Calculated properties

trigonal Zn2STe (P3m1, No. 156)
functional: DFT-HSE06
computed width of the largest electronic gap close to EF: 1.291 eV
computed HOMO-LUMO energy gap ΔEHL: 1.291 eV
lab value: ZnS0.5Te0.5 (alloy): band gap 2.36 eV

GeBi4STe6 (P-3m1), Sb substituting for Bi (next to 6 Te), 1 in 12
functional: PBEsol0
computed width of the largest electronic gap close to EF: 1.263 eV
computed HOMO-LUMO energy gap ΔEHL: 1.263 eV

CdZn7S6Te2 (Cm)
functional: DFT-r2SCAN
computed width of the largest electronic gap close to EF: 1.262 eV
computed HOMO-LUMO energy gap ΔEHL: 1.262 eV

trigonal ScInGaN3 (P3m1, No. 156)
functional: DFT-HSE06
computed width of the largest electronic gap close to EF: 1.965 eV
computed HOMO-LUMO energy gap ΔEHL: 1.965 eV

monoclinic Cd2Zn4S5Se (Pm, No. 6)
functional: r²SCAN+D3(BJ)
computed width of the largest electronic gap close to EF: 2.048 eV
computed HOMO-LUMO energy gap ΔEHL: 2.048 eV

layered perovskite K2ZnF4, O on the F site (O_F) (6-fold site), 1 in 20
functional: r²SCANh
remark: doubtful
computed width of the largest electronic gap close to EF: 3.312 eV

Al2PAs (C222), Te substituting for As (site 1 of 2), 1 in 12
functional: DFT-HSE06
computed width of the largest electronic gap close to EF: 2.086 eV
computed HOMO-LUMO energy gap ΔEHL: 0.000 eV

cubic Cs2LiTlCl6 (Fm-3m, No. 225)
functional: DD-PBE0
remark: doubtful
computed width of the largest electronic gap close to EF: 3.842 eV

gamma-TeO2 (P212121), Ga substituting for Te, 1 in 8
functional: DFT-r2SCAN
computed width of the largest electronic gap close to EF: 1.773 eV
computed HOMO-LUMO energy gap ΔEHL: 0.423 eV
lab value: undoped TeO2 (α, P41212): optical gap 3.75 eV

Sn2GeSi5 (P3m1), Ga substituting for Ge (site 2 of 2), 1 in 6
functional: DFT-HSE06
computed width of the largest electronic gap close to EF: 0.260 eV
computed HOMO-LUMO energy gap ΔEHL: 0.000 eV

W5S7Se3, N on the S site (N_S) (site 3 of 7) in a sheet, 1 in 14
functional: DFT-PBEsol
computed width of the largest electronic gap close to EF: 1.095 eV
computed HOMO-LUMO energy gap ΔEHL: 0.000 eV

K2TiAs2 (Ibam)
functional: DFT-HSE06
computed width of the largest electronic gap close to EF: 0.947 eV
computed HOMO-LUMO energy gap ΔEHL: 0.947 eV

monoclinic FeOBr (P2/c, No. 13), neutral O self-interstitial (O_i), 24-atom cell
functional: DFT-HSE06
computed width of the largest electronic gap close to EF: 2.647 eV
computed HOMO-LUMO energy gap ΔEHL: 2.647 eV
cell spin magnetic moment: 0.000 μB
largest single-site spin moment (m_max): 4.050 μB

chalcopyrite CuGaS2 (I-42d, No. 122), Ti on the Ga site (Ti_Ga), 6.25% Ti
functional: DFT-HSE06
computed width of the largest electronic gap close to EF: 2.112 eV
computed HOMO-LUMO energy gap ΔEHL: 2.112 eV
cell spin magnetic moment: 1 μB
largest single-site spin moment (m_max): 0.830 μB
lab value: undoped CuGaS2 (chalcopyrite, I-42d): band gap 2.38 eV (298 K)

monoclinic LiBaPO4
functional: DFT-HSE06
computed width of the largest electronic gap close to EF: 6.354 eV
computed HOMO-LUMO energy gap ΔEHL: 6.354 eV

La3AgSiSe7 (P63)
functional: DFT-HSE06
computed width of the largest electronic gap close to EF: 2.522 eV
computed HOMO-LUMO energy gap ΔEHL: 2.522 eV

monoclinic Ga3Al5As7Sb (Cm, No. 8), Sn on the Ga site (Sn_Ga) (site 2 of 3), 1 in 6
functional: DFT-HSE06
computed width of the largest electronic gap close to EF: 1.428 eV
computed HOMO-LUMO energy gap ΔEHL: 0.000 eV

K2NiF4-type Ba2SnO4
functional: TPSSh
computed width of the largest electronic gap close to EF: 3.949 eV
computed HOMO-LUMO energy gap ΔEHL: 3.949 eV

orthorhombic K2SiAs2 (Ibam, No. 72), Sn on the Si site (Sn_Si), 1 in 10
functional: DSH+SOC
computed width of the largest electronic gap close to EF: 2.171 eV
computed HOMO-LUMO energy gap ΔEHL: 2.171 eV

tetragonal LaCu2BiO2Te2 (P4mm, No. 99), neutral vacancy on the O sublattice (V_O), 32-atom cell
functional: DFT-r2SCAN
computed width of the largest electronic gap close to EF: 0.550 eV
computed HOMO-LUMO energy gap ΔEHL: 0.550 eV

orthorhombic AgAlO2
functional: DSH
computed width of the largest electronic gap close to EF: 3.780 eV
computed HOMO-LUMO energy gap ΔEHL: 3.780 eV
lab value: band gap 2.95 eV (powder)

karrooite (MgTi2O5) (Cmcm), S substituting for O (next to 1 Mg and 3 Ti), 1 in 30
functional: DFT-HSE06
computed width of the largest electronic gap close to EF: 3.519 eV
computed HOMO-LUMO energy gap ΔEHL: 3.519 eV
lab value: undoped MgTi2O5 (Cmcm): band gap 3.6 eV (298 K)

SiP2O7 (P21/c)
functional: HISS
computed width of the largest electronic gap close to EF: 8.908 eV
computed HOMO-LUMO energy gap ΔEHL: 8.908 eV

Y2Sc4O9 (Cm), La substituting for Sc (site 3 of 4), 1 in 8
functional: TM
computed width of the largest electronic gap close to EF: 3.757 eV
computed HOMO-LUMO energy gap ΔEHL: 3.757 eV

triclinic AgZn3InS5 (P1, No. 1), Cd on the Zn site (Cd_Zn) (site 1 of 6), 1 in 12
functional: DD-RSH-CAM
computed width of the largest electronic gap close to EF: 3.007 eV
computed HOMO-LUMO energy gap ΔEHL: 3.007 eV

KNbO3 (P4mm)
functional: DFT-r2SCAN
computed width of the largest electronic gap close to EF: 2.015 eV
computed HOMO-LUMO energy gap ΔEHL: 2.015 eV

γ-H2CdO2, Ag on the Cd site (Ag_Cd), 1 in 6
functional: PBEsol+D3
computed width of the largest electronic gap close to EF: 0.494 eV
computed HOMO-LUMO energy gap ΔEHL: 0.306 eV
lab value: H2CdO2 (P-3m1): band gap 4.45 eV (nanostructure, 40 nm, optical absorption)

trigonal Hf2SnSSe5 (P3m1, No. 156), neutral vacancy on the Se sublattice (V_Se) (site 3 of 5), 36-atom cell
functional: HSE06+D3(BJ)
computed width of the largest electronic gap close to EF: 0.816 eV
computed HOMO-LUMO energy gap ΔEHL: 0.816 eV

hexagonal Bi2Si3O9 (P6_3/m, No. 176), Na on the Bi site (Na_Bi), 1 in 4
functional: TASK
computed width of the largest electronic gap close to EF: 3.510 eV
computed HOMO-LUMO energy gap ΔEHL: 1.595 eV

monoclinic MgCd2ZnO4 (Cm, No. 8), Al on the Mg site (Al_Mg) (site 1 of 2), 1 in 4
functional: DFT-HSE06
computed width of the largest electronic gap close to EF: 1.639 eV
computed HOMO-LUMO energy gap ΔEHL: 0.000 eV

cubic MgO2 (Pa-3, No. 205), Mo on the Mg site (Mo_Mg), 1 in 16
functional: DFT (LDA)
computed width of the largest electronic gap close to EF: 1.854 eV
computed HOMO-LUMO energy gap ΔEHL: 0.891 eV
lab value: MgO2 (Pa-3): optical gap 4.41 eV (nanostructure, UV-Vis absorption)

chalcopyrite MgSiAs2 (I-42d, No. 122), Na on the Mg site (Na_Mg), 1 in 10
functional: TM
computed width of the largest electronic gap close to EF: 1.124 eV
computed HOMO-LUMO energy gap ΔEHL: 0.000 eV
lab value: undoped MgSiAs2 (I-42d): band gap 1.83 eV